Calculated properties

fluorite cadmium(II) fluoride by RPBE → lowest optical phonon at the zone centre (negative if imaginary) 172.7 cm⁻¹
Hg1 S1 Te1 Zn1 (R3m, No. 160), at 2 GPa by Stillinger-Weber (force field) → lowest optical phonon at the zone centre (negative if imaginary) 60.09 cm⁻¹
O4 Sn1 Ti1 (Cmmm, No. 65) by PBEsol → lowest optical phonon at the zone centre (negative if imaginary) -95.54 cm⁻¹, mean electronic relative permittivity 5.801, long-wavelength refractive index (mean over directions) 2.409
Mg4ZnO5 (C2/m) by PBE → lowest optical phonon at the zone centre (negative if imaginary) 138.1 cm⁻¹, mean electronic relative permittivity 3.518, long-wavelength refractive index (mean over directions) 1.876
SiGe (Imm2), +1% biaxial strain in the (001) plane by SevenNet-0 (machine-learned potential) → lowest optical phonon at the zone centre (negative if imaginary) 70.73 cm⁻¹
ZrCo2 (Fd-3m) by SevenNet-0 (machine-learned potential) → lowest optical phonon at the zone centre (negative if imaginary) 95.81 cm⁻¹
Al1 As2 In2 Sb1 (I4̄m2, No. 119), (001) in-plane biaxial strain of -3% by PET-OMat-S (machine-learned potential) → lowest optical phonon at the zone centre (negative if imaginary) 38.87 cm⁻¹
hexagonal rhenium diboride, [11̄00] axis strained uniaxially by -2% by r2SCAN → lowest optical phonon at the zone centre (negative if imaginary) 153.1 cm⁻¹
fluorite calcium fluoride by r2SCAN → lowest optical phonon at the zone centre (negative if imaginary) 261.7 cm⁻¹, mean electronic relative permittivity 2.192, long-wavelength refractive index (mean over directions) 1.480, birefringence (extraordinary less ordinary index) 0.000 [measured: electronic permittivity 2.05 (fluorite, 300 K, FT-IR reflectivity and transmittance with Lorentz fit), refractive index 1.41 (3-5 um infrared band); CaF2 (Fm-3m): size of the birefringence 0.0025 (evaporated film, from columnar microstructure, optic axis normal to film)]
cubic tungstic oxide, [110] axis strained uniaxially by -1% by PBE → lowest optical phonon at the zone centre (negative if imaginary) -283.8 cm⁻¹
Al1 Co1 Fe2 (P4/mmm, No. 123) by PBE → lowest optical phonon at the zone centre (negative if imaginary) 187.7 cm⁻¹
Ta1 Ti1 (Cmmm, No. 65) by PET-MAD-S 1.6 (machine-learned potential) (remark: doubtful: it relaxed to a cell whose proportions differ from the given one's by over 8%) → lowest optical phonon at the zone centre (negative if imaginary) 64.51 cm⁻¹
TaSe₂ (tantalum diselenide) (P6₃/mmc, No. 194) by PBE+D3(BJ) → lowest optical phonon at the zone centre (negative if imaginary) 18.68 cm⁻¹
Ga1 Li2 Rh1 (F4̄3m, No. 216), with the lattice vectors of Li₂AuGa by MACE-MPA-0 (machine-learned potential) → lowest optical phonon at the zone centre (negative if imaginary) 123.7 cm⁻¹
Al1 Ga1 N2 (R3m, No. 160) by SevenNet-0 (machine-learned potential) → lowest optical phonon at the zone centre (negative if imaginary) 177.6 cm⁻¹
Ge1 Pb1 Sn2 (R3m, No. 160) by PET-MAD-S 1.6 (machine-learned potential) → lowest optical phonon at the zone centre (negative if imaginary) 29.98 cm⁻¹
Hf3 O8 Zr1 (P2/m, No. 10), with the lattice vectors of ZrTi₃O₈ by MACE-MPA-0 (machine-learned potential) → lowest optical phonon at the zone centre (negative if imaginary) 77.25 cm⁻¹
cubic CsO₄Cl, (001) in-plane biaxial strain of +2.4% by PET-MAD-S 1.6 (machine-learned potential) → lowest optical phonon at the zone centre (negative if imaginary) 44.65 cm⁻¹
Mo1 Se4 W1 (P6̄m2, No. 187), (0001) in-plane biaxial strain of +2.4% by PET-OMAD-S+D3(BJ) (machine-learned potential) → lowest optical phonon at the zone centre (negative if imaginary) 31.35 cm⁻¹
Ag1 Br1 Cl1 Na1 (R3m, No. 160) by PBEsol → lowest optical phonon at the zone centre (negative if imaginary) 73.01 cm⁻¹
C5 Si4 Sn1 (R3m, No. 160) by PBE → lowest optical phonon at the zone centre (negative if imaginary) 99.14 cm⁻¹
Mo6 Ni1 Pt1 (P4/mmm, No. 123) by SevenNet-0 (machine-learned potential) (remark: doubtful: it relaxed to a cell whose proportions differ from the given one's by over 8%) → lowest optical phonon at the zone centre (negative if imaginary) -87.58 cm⁻¹
10H-SiC (P3m1) by PBEsol → lowest optical phonon at the zone centre (negative if imaginary) 89.54 cm⁻¹, mean electronic relative permittivity 7.188 [measured: SiC (phase not stated): electronic permittivity 6.7 (approximate)]
Ag1 Pt1 Zr2 (P4/mmm, No. 123), with the lattice vectors of Zr₂PtCu by PET-OMat-S (machine-learned potential) → lowest optical phonon at the zone centre (negative if imaginary) 92.19 cm⁻¹